First-principles data

HgMg3STe3 (Amm2); HSEsol; theoretical lowest direct band-gap energy E_dir: 1.272 eV
CuHg2BS4 (I-4); HSE12s; theoretical lowest direct band-gap energy E_dir: 1.422 eV; orientationally averaged effective hole mass (harmonic average): 0.353 m_0
AlNbO4 (P2/c); evGW0@r2SCAN; theoretical lowest direct band-gap energy E_dir: 5.397 eV
Ag2CdSnSe4 (I-42m), +1.5% biaxial strain in the (110) plane; evGW0@r2SCAN; theoretical lowest direct band-gap energy E_dir: 0.499 eV
Sn2ZrS3Se3 (P3m1), at 2 GPa; r2SCAN+D3(BJ); theoretical lowest direct band-gap energy E_dir: 1.211 eV
Cu4ZrS4 (I-42m); r²SCAN; theoretical lowest direct band-gap energy E_dir: 2.010 eV
ordered Sc0.2Ga0.8N (I-4m2); optB88-vdW; theoretical lowest direct band-gap energy E_dir: 1.981 eV
HfSnGe2O8 (Pmmm); DD-RSH-CAM; theoretical lowest direct band-gap energy E_dir: 4.667 eV
SrCaAuSb (F-43m); GW (G₀W₀@HSE06); theoretical lowest direct band-gap energy E_dir: 0.754 eV
BaPbLu4O8 (Amm2); MS0; theoretical lowest direct band-gap energy E_dir: 3.239 eV
HgCd3S2Se2 (Pmm2); PBE0; theoretical lowest direct band-gap energy E_dir: 1.813 eV
InGaZnO4 (R3m); HSE; theoretical lowest direct band-gap energy E_dir: 2.959 eV; vs experiment: InGaZnO4 (R-3m): band gap = 3.27 eV (powder, optical gap)